- ZrTiGe2Si2 [C2]: PET-MAD-S 1.6 (machine-learned potential) (remark: without LO-TO splitting) highest optical phonon frequency at Γ 367 cm-1
- hexagonal tungsten(IV) sulfide [P63/mmc]: MACE-MPA-0+D3(BJ) (machine-learned potential) cell volume per atom 17.9 Å³ per atom [measured: volume 17.68 Å³/atom (diffraction)]
- GeCrTe3, sheet: LAK valence band maximum below the vacuum level 4.98 eV
- cubic Li8Cd4SnPd3 intermetallic [Pm-3m]: DFT-PBEsol cell volume per atom 15.5 Å³ per atom
- BiSbSe3 [R3m], sheet, 2 layers: PBE+D3(BJ) (remark: doubtful) conduction band minimum below the vacuum level 4.96 eV
- B1 lithium bromide, (001)-oriented surface, 10.8-Å-thick slab: SCAN conduction band minimum below the vacuum level 1.13 eV
- triclinic HfTi2Si3O12 [P1]: MACE-MPA-0 (machine-learned potential) formation enthalpy -3.10 eV atom⁻¹
- trigonal cadmium mercury telluride Cd2HgTe3 [P3m1], Tl substituting for Hg (TlHg), sublattice concentration 1/4: DFT-HSE06 theoretical energy of the lowest unoccupied state relative to the highest occupied state 0.000 eV
- hexagonal tantalum niobium nitride Ta2NbN3 [P-62m]: PET-OMat-S (machine-learned potential) cell volume per atom 11.6 Å³ per atom
- cubic LuIn3 intermetallic [Pm-3m], (111)-oriented surface, 7.8-Å-thick slab: revPBE+D3(BJ) E_vac − EF 3.82 eV
- PtZnSn2 [P-3m1], Pd substituting for Pt, 1 in 9: DFT-PBE cell parameter a 4.395 Å, c 5.225 Å, ⟨dNN⟩ (dopant site, 8-fold coordination) 2.739 Å, per-atom volume change ΔV/V0 -0.082 %
- cubic manganese germanide Mn3Ge [Pm-3m], (111)-oriented surface, 6.2-Å-thick slab: DFT-PBE total magnetic moment per atom 1.42 μ_B/atom
- orthorhombic PbSi2C3 [Imm2], (100)-oriented surface, 4.9-Å-thick slab: PBE+D3 E_vac − EF 4.53 eV
- hexagonal indium aluminum tin phosphide InAlSn4P2 [P-6m2]: PET-MAD-S 1.6 (machine-learned potential) cell volume per atom 24.1 Å³ per atom
- orthorhombic hafnium(IV) silicate [Cmmm], (010)-oriented surface, 6.5-Å-thick slab: DFT-PBEsol conduction band minimum below the vacuum level 5.31 eV
- monoclinic magnesium cadmium zinc telluride MgCd4ZnTe6 [Cm], Al substituting for Cd (AlCd) (site 4 of 4), sublattice concentration 1/12: DFT-PBE (remark: doubtful) substitution energy E_sub 0.85 eV
- TiCo6Si2Ge4 [P-6m2]: DFT (LDA) (remark: doubtful: it includes the strain energy of another functional's geometry) formation enthalpy -0.52 eV atom⁻¹
- orthorhombic BaSrTiNbO6 [Pmmm]: SevenNet-0 (machine-learned potential) Hill-averaged shear modulus GH 78.76 GPa, modulus of elasticity (Hill average) 202.9 GPa, max. Γ phonon freq. (computed cell) 577.9 cm-1, excess enthalpy over a mechanical mixture of P4/mmm Sr2TiNbO6 and P4/mmm Ba2TiNbO6 2.143 meV/atom
- cubic CaCd3 intermetallic [Pm-3m], (111)-oriented surface, 5.3-Å-thick slab: DFT-r2SCAN (remark: doubtful: it includes the strain energy of another functional's geometry) E_surf 0.57 J/m²
- rhombohedral YbTlSSe [R3m], (11-20)-oriented surface, 8.4-Å-thick slab: DFT-PBE (remark: 4f levels left out) valence band maximum below the vacuum level 5.03 eV
- MgCd5Te6 [P3m1]: DFT-r2SCAN cell parameter a 4.623 Å, c 22.71 Å
- rhombohedral lead tin telluride PbSnTe2 [R-3m], (11-20)-oriented surface, 4.5-Å-thick slab: DFT-HSE06 theoretical Eg^dir 1.389 eV
- CdGeCl6, sheet: HSEsol conduction band minimum below the vacuum level 4.65 eV
- Ag [Fm-3m]: DFT-PBE cell volume per atom 17.8 Å³ per atom [measured: volume 17.06 Å³/atom (diffraction)]
- hexagonal antiperovskite Ba3NBi: DFT-PBE (remark: doubtful) static dielectric constant κ 42.2
- LaRu3GeSi [P-6c2]: MACE-MPA-0 (machine-learned potential) (remark: doubtful) formation enthalpy -0.56 eV atom⁻¹
- orthorhombic tungsten iridium oxide WIrO4 [Cmmm], (010)-oriented surface, 6.6-Å-thick slab: DFT (LDA) E_vac − EF 5.78 eV
- TiAl4 [Immm], (001) surface, 21.1 Å film: DFT-PBE E_surf 1.30 J/m²
- triclinic Ti6CN5 [P-1], O substituting for N (ON) (site 1 of 3), sublattice concentration 1/10: DFT-r2SCAN substitution energy E_sub -1.63 eV
- NaYF4 [R-3m], Sc substituting for Y, 1 in 4: MACE-MPA-0 (machine-learned potential) substitution energy E_sub 0.90 eV
- monoclinic hafnium trisulphide [P21/m], sheet, number of layers: 1: HSE06@PBE theoretical band-gap energy 2.03 eV [measured: bulk HfS3 (ZrSe3 type, P21/m): optical gap 2.8 eV (optical absorption)]
- monoclinic tungsten molybdenum nitride WMo3N4 [Cm], Zr substituting for W (ZrW) (site 1 of 2), sublattice concentration 1/4: PET-OMAD-S (machine-learned potential) (remark: doubtful) substitution energy E_sub -2.21 eV